Ag$_5$F$_6$ [C2/m, no. 12], neutral Ag vacancy (V$_\text{Ag}$) (site 2 of 3), 33-atom cell, Ag-rich | SOGGA (remark: doubtful: it includes the strain energy of another functional's geometry) | ΔE$_f$: 0.2 eV
ZrRu2Si2 [I4/mmm], (100) surface, 4.1 Å film | vdW-DF2 | WF: 5.0 eV
Cd2HgS3 [Cm], Se substituting for S (site 2 of 6), 1 in 18 | PET-OMat-S (machine-learned potential) | substitution energy: 0.0 eV
AsOF [P2$_1$/c, no. 14], substitutional P on the As site (P$_\text{As}$), 1 in 8 | rVV10 | substitution energy: -0.7 eV
AgSbS$_2$ [P4mm, no. 99] | PBEsol | volume per atom: 21 Å³/atom [experiment: AgSbS2 (C2/c): volume 23.17 Å³/atom (diffraction)]
inverse perovskite Sc$_3$InN, substitutional Zn on the In site (Zn$_\text{In}$), 1 in 7 | r²SCAN | density of states within about 0.4 eV of the Fermi energy: 0.432 states/eV per atom
Rb$_2$AgNbS$_4$ (010) surface [Fddd, no. 70], 10.1 Å film | HISS+SOC | computed direct gap E$_g$,dir: 2.739 eV
YbNi$_2$Si$_2$ [I4/mmm, no. 139], neutral Si vacancy (V$_\text{Si}$), 25-atom cell | HSE06 | density of states within about 0.4 eV of the Fermi energy: 0.512 states/eV per atom
LaCo$_2$Zn$_5$ (010) surface [Immm, no. 71], 10.8 Å film | r²SCAN | density of states within about 0.2 eV of the Fermi energy: 0.549 states/eV per atom
MnFe4 [R-3m], Zn substituting for Mn, 1 in 7 | PBEsol | density of states within about 0.4 eV of the Fermi energy: 1.095 states/eV per atom | near-E$_F$ spin polarization: 38.59 % | total magnetic moment per cell: 62.86 μ_B | maximum local spin moment: 2.157 μ_B
Ga$_2$PbBr$_6$ [R3, no. 146], substitutional Sn on the Ga site (Sn$_\text{Ga}$) (site 1 of 2), 1 in 8 | DD-r2SCANH | computed energy of the lowest unoccupied state relative to the highest occupied state: 2.347 eV | total magnetic moment per cell: 1 μ_B | maximum local spin moment: 0.304 μ_B
FeCr$_2$S$_4$ (010) surface [C2/m, no. 12], 7.8 Å film | MACE-MPA-0 (machine-learned potential) | surface energy: 0.5 J/m²
Sr4Mg3, (110) film, about 9 Å thick | PBEsol | WF: 2.8 eV
Zr$_5$Pb$_3$P [P6$_3$/mcm, no. 193], substitutional O on the P site (O$_\text{P}$), 1 in 4 | HSE06 | substitution energy: -1.1 eV
Ga2Ge2O7 [C2/m], (010) surface, 8.5 Å film | PBEsol | CBM depth below vacuum: 5.2 eV
TaFeRhZn (110) surface [F-43m, no. 216], 8.5 Å film | vdW-DF | density of states within about 0.2 eV of the Fermi energy: 0.702 states/eV per atom | near-E$_F$ spin polarization: -45.91 % | maximum local spin moment: 2.104 μ_B
Ca$_2$RuH$_6$ [Fm-3m, no. 225] | r²SCAN | G$_{Hill}$: 44.99 GPa | E$_{Hill}$: 108.5 GPa | elastic constant C$_{11}$: 132.1 GPa | elastic constant C$_{12}$: 26.37 GPa | elastic constant C$_{44}$: 40.40 GPa | VRH Poisson's ratio: 0.206
ScGe [Pnma], Pb substituting for Ge, 12.5% Pb | HSE06 | density of states within about 0.4 eV of the Fermi energy: 0.379 states/eV per atom
Ag$_7$Cu$_2$ [C2/m, no. 12], neutral Ag vacancy (V$_\text{Ag}$) (site 2 of 4), 36-atom cell | r²SCAN | density of states within about 0.4 eV of the Fermi energy: 0.277 states/eV per atom
HfZr$_2$MoN$_4$ [P3m1, no. 156], neutral antisite Zr on the Hf sublattice (Zr$_\text{Hf}$), 32-atom cell | r2SCAN+SOC | density of states within about 0.4 eV of the Fermi energy: 0.503 states/eV per atom
LaAg2Al3 [P6/mmm], Hf substituting for La, 1 in 9 | r²SCAN | density of states within about 0.4 eV of the Fermi energy: 0.288 states/eV per atom
CaPtH4, (001) film, about 10 Å thick (on the ordered crystal's own axes), with F for the outermost H | PBEsol | computed energy band gap: 1.6 eV
Cd$_3$Zn$_2$S$_3$Te$_2$ [I-4m2, no. 119] | PET-OMat-S+D3(BJ) (machine-learned potential) (remark: without LO-TO splitting) | maximum zone-center phonon frequency (no LO-TO splitting): 281 cm^-1
Ag$_4$Hg$_2$SiGeS$_8$ [Pm, no. 6] | HSE06 | strong-absorption edge at α = 10 × 10⁴ cm⁻¹: 3.156 eV | optical reflectance for 589 nm light: 19.74 % | real refractive index (589 nm): 2.591 | imaginary refractive index (589 nm): 0.136 | real refractive index (193 nm): 2.397 | imaginary refractive index (193 nm): 1.252
Mg$_3$IrGa$_3$Ge$_2$ (10-10) surface [P-62m, no. 189], 17.7 Å film | r²SCAN | density of states within about 0.2 eV of the Fermi energy: 0.346 states/eV per atom
GaAsO$_4$ (110) surface [C222$_1$, no. 20], 10.0 Å film | LAK (remark: doubtful: it includes the strain energy of another functional's geometry) | surface energy: 0.9 J/m²
LaHfCo10 [Pmmm] | r²SCAN | a-axis length: 3.950 Å | unit-cell parameter b: 4.822 Å | unit cell dimension c: 8.638 Å
Pt$_2$Si [P31m, no. 157], substitutional Sn on the Pt site (Sn$_\text{Pt}$) (11-fold site), 1 in 18 | optB86b-vdW (remark: doubtful: it includes the strain energy of another functional's geometry) | substitution energy: 1.6 eV
InBiO$_2$ [R-3m, no. 166] | SevenNet-l3i5 (machine-learned potential) | volume per atom: 17 Å³/atom
WMo$_3$S$_4$Se$_4$ [Pmm2, no. 25] | r2SCAN+rVV10 | a-axis length: 3.237 Å | unit-cell parameter b: 12.83 Å | unit cell dimension c: 5.602 Å
HfV$_2$MoO$_6$ [R3, no. 146] | PBEsol | net magnetization: 0.2 μB/atom
V$_5$Ru$_6$Zn (010) surface [Cmmm, no. 65], 18.9 Å film | PBEsol | density of states within about 0.2 eV of the Fermi energy: 0.928 states/eV per atom